Computed values

formula, symmetry, case, experiment, functional, remark, result
CdSn2CuO4, #99, under an applied pressure of 1 GPa, -, rev-vdW-DF2, doubtful, electronic DOS in a window of about ±0.2 eV centered on the Fermi energy 0.123 states/eV per atom
Sn2TiSiO8, #35, -, -, SevenNet-0 (machine-learned potential), without LO-TO splitting, highest optical phonon frequency at Γ 775 cm^-1
BeZnSnGeP4, #82, under +2.25% shear between [001] and [110], -, SevenNet-0+D3(BJ) (machine-learned potential), -, strain energy 1.025 meV per atom; shear stress 0.762 GPa
PdCoSi4, P4/mmm, +1.5% biaxial strain in the (001) plane, -, PET-OMAD-S (machine-learned potential), -, "strain energy 2.817 meV per atom; average in-plane normal stress (+ tensile, − compressive) 2.147 GPa"
Ba2CaAs2, #36, -, -, MACE-MPA-0 (machine-learned potential), without LO-TO splitting, highest optical phonon frequency at Γ 198 cm^-1
CsInOS, Pmm2, -, -, MACE-MPA-0 (machine-learned potential), without LO-TO splitting, highest optical phonon frequency at Γ 334 cm^-1
YCI, -, sheet, -, revPBE, -, electron work function 4.23 eV
columbium (Nb), #225, -, -, r2SCAN meta-GGA, -, electronic DOS in a window of about ±0.2 eV centered on the Fermi energy 1.347 states/eV per atom; average Fermi velocity 5.260 10⁵ m/s
NiFe, #47, -, NiFe (P4/mmm): volume = 11.49 Å³/atom (diffraction), DFT (PBEsol), -, V/N 10.8 Å3/atom
tungstic oxide (WO3), #113, +1% [110] uniaxial strain, unstrained WO3 (P21/c): density = 7.13 g/cm³, r2SCAN meta-GGA, -, a-axis lattice constant 7.593 angstrom; c-axis lattice parameter 3.879 angstrom; crystallographic density Dx 6.885 g cm⁻³; mean nearest-neighbour distance 1.784 angstrom; shortest center-to-vertex distance in the W coordination polyhedron 1.766 angstrom; longest W–X distance (X = first-shell neighbor) 2.126 angstrom
Pb2MoO5, C2/m, "+2% uniaxial strain along [010], other dimensions held", "unstrained Pb2MoO5 (C2/m): band gap = 4.25 eV (single crystal, optical absorption edge)", HSE06@PBE, -, computed VBM–CBM gap 4.07 eV
InB5N6, P-62m, -, -, PBE+D3(BJ), -, V/N 10.1 Å3/atom
ordered Hf0.25Ti0.75N, #221, -, -, DFT (PBEsol), -, V/N 9.9 Å3/atom
MnFePtCo, P4mm, -2.4% biaxial strain in the (100) plane, -, PET-OMat-S (machine-learned potential), -, V/N 13.1 Å3/atom
ordered Ge0.9Si0.1, #119, under +1.2% shear between [001] and [100], -, GFN1-xTB (tight binding), -, strain energy 0.438 meV per atom; shear stress 0.484 GPa
zinc-blende cadmium(II) selenide, #216, -, "CdSe (F-43m): Young's modulus = 53 GPa (film, on GaSb (211)B substrate, nanoindentation); CdSe (P63mc): hole mass = 0.6 m_e (density-of-states), shear modulus = 15.3 GPa", DFT-LDA, -, hole effective mass (harmonic mean over directions) 0.111 m0; VRH shear modulus G 16.46 GPa; Hill-averaged Young's modulus 45.11 GPa; C11 70.37 GPa; C12 51.74 GPa
ordered Hf0.5Zr0.5O2, #88, -, -, r2SCAN meta-GGA, -, computed VBM–CBM gap 4.87 eV
MnVAs2Br2, Pm, -, -, DFT (PBEsol), -, shortest center-to-vertex distance in the As coordination polyhedron 2.372 angstrom; longest As–X distance (X = first-shell neighbor) 2.422 angstrom
In3Ga3N4As2, P3m1, +2.25% uniaxial strain along [0001], -, DFT (PBEsol), -, mean transverse strain ε_trans -0.638 %
Si2C3, #119, -2.4% [001] uniaxial strain, -, DFT (PBEsol), -, electron effective mass 0.33 m0
ordered Mg0.5Zn0.5O, #166, under biaxial strain of -4.5% in the (0001) plane, -, DFT (PBEsol), -, V/N 8.9 Å3/atom
ordered Ba0.5Sr0.5ZrO3, #123, under an applied pressure of 8 GPa, -, PBE0@PBE, -, computed VBM–CBM gap 5.86 eV
ordered PbZr0.5Ti0.5O3, #25, under biaxial strain of +0.8% in the (001) plane, -, DFT (PBEsol), -, longest Pb–X distance (X = first-shell neighbor) 2.935 angstrom; ε⊥ (normal to the (001) plane) -1.126 %
PtAg, #187, +1.5% [0001] uniaxial strain, -, r2SCAN meta-GGA, -, V/N 16.2 Å3/atom